First-principles data

| Formula | Symmetry | Case | Functional | Remark | Result | measured |
|---|---|---|---|---|---|---|
| SrGe₄O₉ | C2, monoclinic | - | LDA | doubtful: it includes the strain energy of another functional's geometry | formation energy -2.20 eV per atom | - |
| InSc₂Zr | P4/mmm, tetragonal | - | PBEsol | - | resistivity times mean free path, ρλ (mean over directions) 13.71 10⁻¹⁶ Ω m²; resistivity times mean free path, ρλ (in the basal plane) 10.93 10⁻¹⁶ Ω m²; resistivity times mean free path, ρλ (along c) 27.93 10⁻¹⁶ Ω m²; Poisson's ratio (Hill average) 0.257; longitudinal speed of sound in a polycrystal 4.971 km/s; transverse speed of sound in a polycrystal 2.844 km/s | - |
| Cu2ZnSnSeTe3 | Cm | +2% biaxial strain in the (001) plane | PET-OMat-S (machine-learned potential) | - | volume 28.4 Å³ per atom | - |
| BaCa₂Mg | P4/mmm, tetragonal | - | HSE06 | - | formation energy 0.00 eV per atom | - |
| Ti₄GaSiN₂ | P6̄m2, hexagonal | - | HSE12 | - | density of states within about 0.2 eV of the Fermi level 0.342 states/eV per atom | - |
| Ga4NP2Sb | R3m | - | r2SCAN | - | formation energy -0.17 eV per atom | - |
| Pb₄Br₄ICl₃ | Cm, monoclinic | - | rVV10 | - | formation energy -1.21 eV per atom | - |
| Li2TaNbO6 | P1 | - | r2SCAN | - | volume 12.3 Å³ per atom | - |
| CaMgZn₂In | I4̄m2, tetragonal | - | r2SCAN | - | volume 22.1 Å³ per atom | - |
| Cs2PuCl6 | P-3m1 | - | PET-OMat-S (machine-learned potential) | - | volume 35.2 Å³ per atom | volume = 32.26 Å³/atom (diffraction) |
| magnesium hafnate | Cmcm, orthorhombic | - | LDA | doubtful: it includes the strain energy of another functional's geometry | formation energy -3.35 eV per atom | - |
| Pd₂Se₂IBr₃ | Pm, monoclinic | on the lattice of Pd2Te2IBr3 | rVV10 | doubtful: the gap is so narrow that the bands may be crossed or inverted | calculated smallest direct gap 0.575 eV | - |
| TiCd₂ | P4/nmm, tetragonal | on the lattice of TiAg2 | HSE06 | - | calculated band gap 0.00 eV | - |
| W3S5Se | P3m1 | - | rVV10 | - | formation energy -0.82 eV per atom | - |
| Al₄Sb₃As | P4̄3m, cubic | - | LC-ωPBE | doubtful: it includes the strain energy of another functional's geometry | energy of mixing from AlAs and AlSb in the F-43m structure 27.89 meV/atom | - |
| WRuAl | I4mm, tetragonal | - | WC | - | resistivity times mean free path, ρλ (in the basal plane) 12.84 10⁻¹⁶ Ω m²; resistivity times mean free path, ρλ (along c) 10.75 10⁻¹⁶ Ω m² | - |